First-principles data

Crystal	Space group	System	Theory	Remark	Result	measured
SrCa3O4	Pm-3m	-	rigid-ion Morse (force field)	-	longitudinal acoustic velocity (polycrystalline average) 6.805 km s⁻¹; transverse wave speed cT in a polycrystalline solid 3.833 km s⁻¹; ΘD (elastic) 521.0 K	-
ZnTiBr6	R-3	-	PET-MAD-S 1.6 (machine-learned potential)	without LO-TO splitting	ω_max(Γ) 232 cm⁻¹	-
LaDyCu2Si2	P-3m1	-	SevenNet-0 (machine-learned potential)	without LO-TO splitting	ω_max(Γ) 273 cm⁻¹	-
BaCuTiH6	F-43m	+1% uniaxial strain along [111]	PBEsol	doubtful: the cells may differ in a second way, such as a distortion that only some of them made, so their differences needn't come from the stated change	magnetization M 0.11 Bohr magnetons per atom	-
Ge3SnS2Se2	Pmm2	-	MS2	doubtful: it includes the strain energy of another functional's geometry	E_f -0.20 eV per atom	-
MgLa2ZrO6	R-3	+0.5% biaxial strain in the (0001) plane	HSE06	-	theoretical bandgap energy 6.06 eV	-
Pb3S2Te	C2/c	-	LDA	doubtful: it includes the strain energy of another functional's geometry	E_f -0.47 eV per atom	-
Cu2Ni2TeO6	C2/m	-	HSE06	-	highest spin moment of any atom 1.718 μ_B	-
Li2GaMnSe4	P2/m	spins alternating (010) planes	N12	-	magnetization M 0.00 Bohr magnetons per atom	-
TaMnNi6	P4/mmm	-	HSE06	-	theoretical bandgap energy 0.00 eV	-
tin ditelluride	P63mc	-	HSE06	-	DOS within ~0.2 eV of EF 0.220 states/eV per atom	-
Sr2UCu2S5	C2/m	+2% uniaxial strain along [001]	PBEsol+SOC	-	highest spin moment of any atom 1.617 μ_B; largest single-atom μ_orb (magnitude) 1.927 μ_B	-
Na2Cu2CaBi2	R-3m	-	r2SCAN	-	density 6.048 g/cm³; ⟨dNN⟩ 2.907 angstrom; a-axis length 4.649 angstrom; lattice parameter c 27.77 angstrom; mean distance between the copper site and the 3 closest atoms 2.688 angstrom	-
Ti2Nb3CrN6	P3m1	-	PBEsol+DMFT	-	highest long-lived on-site d-electron moment in the paramagnetic (PM) phase 2.052 μ_B; largest instantaneous d-shell moment m_inst 2.537 μ_B	-
CuFeBi	P4/nmm	-	r2SCAN	-	E_f 0.21 eV per atom	-
Ta5Ru	C2/m	-	r2SCAN	-	a-axis length 10.33 angstrom; unit-cell edge length b 3.247 angstrom; lattice parameter c 6.504 angstrom; density 16.19 g/cm³; ⟨dNN⟩ 2.782 angstrom; conventional unit cell angle β 109.0 deg	-
Cs3RbRhO4	Cm	+1.8% shear strain between [010] and [100]	LDA	-	highest spin moment of any atom 1.480 μ_B	-
MoCr2Ge	Ama2	-1% biaxial strain in the (010) plane	r2SCAN	-	a-axis length 4.612 angstrom; unit-cell edge length b 6.712 angstrom; lattice parameter c 6.604 angstrom; density 8.857 g/cm³; ⟨dNN⟩ 2.386 angstrom; distance from molybdenum to the closest atom in its first coordination shell 2.337 angstrom	-
CsK2Cr3Te6	C2/m	spins ferromagnetic	mBJ	-	highest spin moment of any atom 2.965 μ_B	-
silver gallium sulfide	P3m1	-1.5% uniaxial strain along [11-20]	LDA	-	elastic strain energy 1.114 meV per atom; uniaxial stress σ (positive in tension) -1.353 GPa	-
Pd3Cu2In2	R-3m	-0.5% biaxial strain in the (0001) plane	PBEsol	-	DOS within ~0.2 eV of EF 0.356 states/eV per atom; elastic strain energy 0.724 meV per atom; average in-plane stress (tensile positive) -1.520 GPa	-
Cd3PbS2Te2	R3m	-	HSE06	-	E_f -0.53 eV per atom	-
Cu2ZnGeTe4	C2	-	r2SCAN	-	a-axis length 8.520 angstrom; unit-cell edge length b 11.98 angstrom; lattice parameter c 6.025 angstrom; density 5.920 g/cm³; ⟨dNN⟩ 2.579 angstrom	Cu2ZnGeTe4 (stannite, I-42m): density 6.067 g/cm³ (300 K, X-ray)
LaIrPb2	Cmcm	-	HSE06	-	DOS within ~0.2 eV of EF 0.402 states/eV per atom	-
NaICl2	P63/mmc	-	GW (G0W0 from r²SCAN)	-	theoretical Eg^dir 4.367 eV	-
Li4Sn2S5O	Cm	-	r2SCAN	-	orientationally averaged effective hole mass (harmonic average) 1.081 mₑ	-
Li2MoF6	P312	-	OFR2	-	atomic volume 10.9 Å³ per atom	Li2MoF6 (P42/mnm): volume 11.21 Å³/atom (diffraction)
GaB2	P6/mmm	-	AM05	-	DOS within ~0.2 eV of EF 0.156 states/eV per atom; Fermi-surface average of vF 15.82 10⁵ m/s	-
magnesium pyrovanadate	C2/m	-	r2SCAN	without LO-TO splitting	ω_max(Γ) 932 cm⁻¹	-
Cu2Ni3Sn2	C2/m	at 6 GPa	SCAN	-	DOS within ~0.2 eV of EF 0.537 states/eV per atom	-
USiS	P4/nmm	-	PBEsol	-	DOS within ~0.2 eV of EF 1.504 states/eV per atom; DOS spin polarization near EF 63.67 %; polycrystalline shear modulus in the Voigt-Reuss-Hill approximation 83.10 GPa; Young's modulus (Voigt–Reuss–Hill average) 201.0 GPa; elastic modulus C11 236.0 GPa; elastic modulus C12 140.2 GPa	-
Sc2SeTe2	R-3m	+1.6% biaxial strain in the (0001) plane	sX-LDA	-	theoretical Eg^dir 1.563 eV	-